First-principles data

rev-vdW-DF2 run on HgSe [Cmcm] finished: volume = 25.1 Å³ per atom; vs measured: HgSe (F-43m): volume 27.98 Å³/atom (diffraction)
MACE-MPA-0 (machine-learned potential) run on niobium germanide (NbGe2) [#70] finished: volume = 16.4 Å³ per atom
PET-OMat-S (machine-learned potential) run on L12 MnPt3 [#221] finished: volume = 15.1 Å³ per atom; vs measured: volume 14.80 Å³/atom (diffraction)
DFT (r2SCAN) run on intermetallic Ti3Nb2Ru5 [#10] finished: volume = 15.0 Å³ per atom
GFN1-xTB (tight binding) run on B20 CoSi finished: volume = 11.5 Å³ per atom
DFT (PBE) run on TiSiC2 [P3m1], P3m1 order with 25% unlike pairs finished: volume = 11.8 Å³ per atom
MACE-MPA-0 (machine-learned potential) run on LaScAl2O6 [P4/mmm] finished: volume = 10.4 Å³ per atom
DFT (r2SCAN) run on tin tungsten oxide (SnWO5) [#31], -1.5% biaxial strain in the (010) plane finished: volume = 13.7 Å³ per atom
PET-OMat-S (machine-learned potential) run on cadmium manganese telluride (Cd2MnTe3) [#8], +2% uniaxial strain along [010] finished: volume = 35.1 Å³ per atom
DFT (PBEsol) run on intermetallic NbCu [#166] finished: volume = 14.8 Å³ per atom
DFT (PBE) run on intermetallic Ti4Co5Ni [#123], +1.6% uniaxial strain along [100] finished: volume = 12.7 Å³ per atom
DFT (PBEsol) run on yttrium silver telluride (YAgTe2) [#113], -2% uniaxial strain along [110] finished: volume = 27.9 Å³ per atom
DFT (PBE) run on Ir [#227] finished: volume = 15.6 Å³ per atom; vs measured: Ir (Fm-3m): volume 14.15 Å³/atom (diffraction)
PET-MAD-S 1.6+D3(BJ) (machine-learned potential) run on karrooite (MgTi2O5) [Cmcm] finished: volume = 11.3 Å³ per atom; vs measured: volume 11.37 Å³/atom (diffraction)
DFT (PBEsol) run on titanium sulfide (TiS) [#194] finished: volume = 14.3 Å³ per atom; vs measured: volume 15.18 Å³/atom (diffraction)
DFT (r2SCAN) run on zirconium tungsten titanium carbide (ZrWTi2C4) [#166] finished: volume = 10.9 Å³ per atom